cubic zirconia [Fm-3m] by MACE-MPA-0 (machine-learned potential) -> heat of formation -3.45 eV atom⁻¹ [expt.: ZrO2 (monoclinic, P21/c): formation enthalpy = -1100.6 kJ/mol (298 K)]
InBPAs [Pmm2] by DFT (LDA) -> theoretical band gap 0.00 eV
Ba2CaWO6 (barium calcium tungstate) [I4/m] by vdW-DF (remark: doubtful) -> electron effective mass 0.92 m₀
3R-molybdenum diselenide by rev-vdW-DF2 -> mass density 6.865 g/cc, nearest-neighbor distance averaged over all atoms 2.540 Å, lattice parameter along the a axis 3.307 Å, c 19.46 Å, average nearest-neighbor distance at the 3-coordinate Se site 2.540 Å [expt.: a = 3.292, c = 19.392 Å (3-layer polytype, powder); MoSe2 (2H, P63/mmc): density = 6.98 g/cm³]
W7Ru [P-4m2] by rVV10 -> V/N 16.5 A^3/atom
ordered W0.5Mo0.5Se2, 2D slab by DFT (LDA) -> electron affinity χ 3.91 eV
alpha-germanium selenide [Pnma], ε_[001] = -4.5%, uniaxial by DFT (LDA) -> V/N 21.2 A^3/atom [expt.: unstrained GeSe (Pnma): volume = 22.57 Å³/atom (diffraction)]
MoTe4Br [P-1], pressurized to 2 GPa by DFT (LDA) (remark: doubtful) -> harmonic mean of the directional hole effective masses 0.621 m₀
NaAgSe [P4/nmm] by DFT (PBEsol) -> lattice parameter along the a axis 4.199 Å, c 7.199 Å, mass density 5.491 g/cc, nearest-neighbor distance averaged over all atoms 2.826 Å
GeBi2Te4 [R-3m], pressurized to 1.5 GPa by rev-vdW-DF2 -> V/N 31.3 A^3/atom [expt.: GeBi2Te4 (R-3m) at ambient pressure: volume = 29.61 Å³/atom (diffraction)]
MnTe (manganese telluride) [Fm-3m], FM spin arrangement by DFT (LDA) -> density of states within about 0.4 eV of the Fermi energy 0.680 states/eV per atom, spin polarisation near the Fermi level -31.03 %, largest on-site spin moment 4.360 μB [expt.: MnTe (NiAs type, P63/mmc): ordered moment = 5 μB (for Mn)]
BaSe3 (barium triselenide) [P-42_1m], (001)-plane biaxial strain: +2.25% by DFT (r2SCAN) -> min. optical phonon freq. at Γ (imag. as negative) 53.06 cm^-1
ordered Sb2S1.5Se1.5 [P2_1/m], (001)-plane biaxial strain: +1% by r²SCAN+D3(BJ) -> V/N 26.4 A^3/atom
TaSe2 [P63/mmc] by PBE+D3(BJ) -> V/N 21.5 A^3/atom [expt.: volume = 21.58 Å³/atom (diffraction)]
ordered YIn0.5Ga0.5O3 [P-6m2] by MACE-MPA-0+D3(BJ) (machine-learned potential) -> heat of formation -2.86 eV atom⁻¹
SnSSe, 2D slab, in-plane uniaxial ε = -0.75%, ⊥ shortest lattice translation by vdW-DF2 (remark: doubtful) -> ionization potential (IP) 6.83 eV
Nb2CN [P3m1], +2.4% uniaxial strain along [1-100] by DFT (PBEsol) -> theoretical band gap 0.00 eV
Ta2Nb2WC5 [R-3m], (0001)-plane biaxial strain: +1% by PET-MAD-S 1.6 (machine-learned potential) -> V/N 11.1 A^3/atom
Li3Zr2Ir3B [R3m] by DFT (LDA) (remark: doubtful: it includes the strain energy of another functional's geometry) -> heat of formation -0.41 eV atom⁻¹
V4CoB2Ge [I4/mcm] by DFT (PBE) -> magnetic moment 0.10 Bohr magnetons per atom
hexagonal lanthanum oxide [P-3m1] by DFT (PBE) -> lattice parameter along the a axis 3.938 Å, c 6.182 Å, mass density 6.517 g/cc, nearest-neighbor distance averaged over all atoms 2.443 Å, min. O–1NN distance 2.368 Å, longest O–neighbour distance in the first coordination sphere 2.740 Å [expt.: a = 3.945, c = 6.151 Å (hexagonal), density = 6.51 g/cm³ (approximate)]
Mn4O3F9 [C2] by PBE+U -> heat of formation -2.30 eV atom⁻¹
HfNbO4 [R-3m] by MACE-MPA-0 (machine-learned potential) -> heat of formation -3.05 eV atom⁻¹
Re2SSe3 [P3m1] by DFT (LDA) -> V/N 18.0 A^3/atom
ordered Sr0.25Ca0.75Si2 [C222] by DFT (r2SCAN) (remark: doubtful) -> density of states within about 0.4 eV of the Fermi energy 0.256 states/eV per atom
diamond-cubic germanium by DFT (r2SCAN) -> theoretical band gap 0.38 eV
ZrSe2 (zirconium diselenide) [I-42d] by MACE-MPA-0 (machine-learned potential) -> V/N 36.8 A^3/atom
GeC7 [P-6m2], in the unit cell of SiC7 by PBE+D3 -> density of states within about 0.2 eV of the Fermi energy 0.048 states/eV per atom
Na3As-type sodium antimonide by DFT (PBEsol) -> lattice parameter along the a axis 5.316 Å, c 9.455 Å, mass density 2.738 g/cc, nearest-neighbor distance averaged over all atoms 3.107 Å, min. Sb–1NN distance 3.069 Å, longest Sb–neighbour distance in the first coordination sphere 3.453 Å [expt.: a = 5.366 Å (Na3As type), density = 2.67 g/cm³ (Na3As type)]
La2YAlO6 [P-6m2] by AM05 (remark: doubtful) -> electron effective mass 0.45 m₀
Na3Y3Se5S [Cm], pressurized to 1 GPa by DFT (r2SCAN) -> static εr 12.4
MgZn3Cd2O6 [Cm], +2% biaxial strain in the (100) plane by SevenNet-l3i5 (machine-learned potential) -> E_strain 4.614 meV atom⁻¹, half-trace of the in-plane stress tensor (compression negative) 2.685 GPa